Simulation summary

| compound | symmetry | system | expt. | functional | remark | result |
|---|---|---|---|---|---|---|
| GeSn3O4 | Cm | - | - | r2SCAN+rVV10 | - | hole mass (harmonic mean over directions) 0.782 m_e |
| HfZrO4 | P21212 | - | - | r2SCAN meta-GGA | - | hole mass (harmonic mean over directions) 2.572 m_e |
| InAlO3 | R3c, rhombohedral | +4.5% biaxial strain in the (0001) plane, other dimensions held | - | PBE+D3 | - | hole mass (harmonic mean over directions) 2.743 m_e |
| ordered Sc0.5In0.5N | P3m1, trigonal | - | - | r2SCAN meta-GGA | doubtful | hole mass (harmonic mean over directions) 0.571 m_e |
| cubic strontium titanate | Pm-3m, cubic | at 7.5 GPa | - | PW91 | doubtful | hole mass (harmonic mean over directions) 1.156 m_e |
| CdInS2Cl | P2/m, monoclinic | - | - | WC | - | hole mass (harmonic mean over directions) 1.039 m_e |
| In3AlB2N6 | Cm, monoclinic | at 2.5 GPa | - | r2SCAN meta-GGA | - | hole mass (harmonic mean over directions) 0.454 m_e |
| magnesium germanium arsenide | Pna21, orthorhombic | - | - | BLYP+D3 | - | hole mass (harmonic mean over directions) 0.166 m_e |
| PZT 50/50 | Amm2, orthorhombic | +2% uniaxial strain along [010] | - | DFT-LDA | doubtful | hole mass (harmonic mean over directions) 0.590 m_e |
| MgSiP2O8 | Amm2, orthorhombic | - | - | TPSS | - | hole mass (harmonic mean over directions) 2.402 m_e |
| ferroelectric lithium niobate | - | +1.5% biaxial strain in the (11-20) plane | - | DFT (PBEsol) | - | hole mass (harmonic mean over directions) 1.905 m_e; energy relative to the unstrained cell 3.109 meV/atom; mean in-plane stress, positive in tension 3.480 GPa |
| CaIn2Se4 | Aem2, orthorhombic | - | - | r2SCAN meta-GGA | doubtful | hole mass (harmonic mean over directions) 1.009 m_e |
| BaAl2ZrO6 | R32, rhombohedral | - | - | PW91 | - | hole mass (harmonic mean over directions) 1.099 m_e |
| 4H-silicon carbide | - | -1.5% biaxial strain in the (0001) plane | unstrained SiC (4H, P63mc): hole mass 1 m_e (density-of-states) | PBE+D3 | - | hole mass (harmonic mean over directions) 0.753 m_e |
| Zn2GeSiN4 | P21 | -1.5% biaxial strain in the (001) plane | - | DFT (PBEsol) | doubtful | hole mass (harmonic mean over directions) 0.760 m_e |
| 2H-tungsten diselenide | P63/mmc, hexagonal | - | WSe2 (monolayer, P63/mmc): hole mass 0.45 m_e (monolayer, temperature dependence of Shubnikov-de Haas oscillation amplitude) | GFN1-xTB (tight binding) | - | hole mass (harmonic mean over directions) 0.769 m_e |
| Mg2PBr | P-6m2, hexagonal | +4.5% shear strain between [1-100] and [11-20] | - | DFT (PBEsol) | doubtful | hole mass (harmonic mean over directions) 0.665 m_e |
| Ca6PAs3 | R-3m | - | - | DFT (PBEsol) | - | hole mass (harmonic mean over directions) 0.629 m_e; shear modulus (Hill average) 17.28 GPa; Young's modulus (Hill average) 45.29 GPa; elastic constant C11 59.76 GPa; elastic constant C12 27.92 GPa |
| Sn3S2Se4 | - | two-dimensional crystal, +1.6% biaxial strain in its plane | - | r2SCAN meta-GGA | - | hole mass (harmonic mean over directions) 0.427 m_e; energy relative to the unstrained cell 5.553 meV/atom; mean in-plane stress, positive in tension 1.342 N/m |
| titanium oxyfluoride | P4/mmm, tetragonal | at 1.5 GPa | - | DFT-LDA | - | hole mass (harmonic mean over directions) 0.555 m_e |
| Sn3GeSi2N8 | C2 | +1.6% uniaxial strain along [010], other dimensions held | - | DFT (PBE) | - | hole mass (harmonic mean over directions) 1.653 m_e; energy relative to the unstrained cell 2.013 meV/atom; uniaxial stress, positive in tension 3.431 GPa |
| In2SbBr | Cm, monoclinic | - | - | PBE+D3(BJ) | doubtful | hole mass (harmonic mean over directions) 0.524 m_e |
| titanium dioxide | Fm-3m, cubic | on the lattice of ZrO2 | unstrained TiO2 (anatase, I41/amd): hole mass 0.8 m_e (298 K) | DFT-LDA | - | hole mass (harmonic mean over directions) 0.563 m_e |
| ordered Sc0.5Ga0.5N | R-3m, rhombohedral | +1.5% uniaxial strain along [0001] | - | DFT (PBEsol) | - | hole mass (harmonic mean over directions) 0.572 m_e |